Computed values

Q: What does r²SCAN give for a matlockite-type BaFCl(100) slab (space group P4/nmm) (10.9 Å thick film)?
A: The calculated smallest direct gap is 5.660 eV.

Q: What does PW91 give for a (10$\bar{1}$0) slab of LiGaS$_2$ (lithium thiogallate) (space group P$\bar{3}$m1) (15.3 Å thick film) (remark: doubtful: it includes the strain energy of another functional's geometry)?
A: The surface energy is 0.36 J/m2.

Q: What does HSE06@PBE give for a 2D form of ordered AlTe$_{0.5}$Se$_{0.5}$ (space group R3m) (1L) (remark: doubtful)?
A: The electron affinity is 3.53 eV.

Task: estimate the r²SCAN result for an α-chromium(111) slab (8.9 Å thick film).
Answer: surface energy 3.71 J/m2
Experiment gives Cr (bcc, Im-3m) a mean surface energy of 2.2 J/m².

Q: What does PBE+rVV10L give for a LuReNiAl(110) slab (space group F$\bar{4}$3m) (8.9 Å thick film)?
A: The density of states within about 0.2 eV of the Fermi level is 1.038 states/eV per atom.

Task: estimate the PBE+D3(BJ) result for a 2D form of beta-gallium(II) sulfide (space group P6$_3$/mmc) (2-layer).
Answer: ionization energy 6.00 eV
When GaS (P63/mmc) is measured, the ionisation energy is 6.5 eV (ultraviolet photoemission in ultrahigh vacuum).

Task: estimate the GGA-PBEsol result for Ba$_3$Sr$_3$Pb$_2$O$_2$ (space group P$\bar{4}$m2) (remark: doubtful: it includes the strain energy of another functional's geometry).
Answer: formation energy -1.45 eV/atom

Task: estimate the GGA-PBEsol result for the (010) surface of ZrMoIr2Si2 (space group Pmc21) (14.5 Å film).
Answer: mean distance to the nearest neighbour 2.465 Å, distance between the film's outermost nuclei 13.16 Å and shortest distance between two atoms 2.329 Å

Q: What does GGA-PBE give for a BAl$_2$P$_2$As(100) slab (space group Imm2) (3.7 Å thick film)?
A: The ionization energy is 5.73 eV.

Task: estimate the GGA-PBEsol result for a TiNbB$_2$(100) slab (space group Pmn2$_1$) (9.3 Å thick film).
Answer: density of states within about 0.2 eV of the Fermi level 0.541 states/eV per atom

Task: estimate the GGA-PBEsol result for a Cu substitutional on Mg (site 1 of 2) in MgZn$_2$O$_3$ (space group Cm) (site fraction 1/6).
Answer: lattice constant a 11.74 Å, lattice constant b 3.259 Å, lattice constant c 7.633 Å, mean distance from the doped site to its 4 nearest neighbours 1.981 Å and change in volume per atom -0.144 %

Q: What does PBE+D3(BJ) give for SiGeCO$_2$ (space group C222$_1$)?
A: The density is 4.214 g/cm³, the mean distance to the nearest neighbour is 1.739 Å, the lattice constant a is 4.302 Å, the lattice constant b is 12.31 Å, the lattice constant c is 4.306 Å and the mean distance from Ge to its 4 nearest neighbours is 1.885 Å.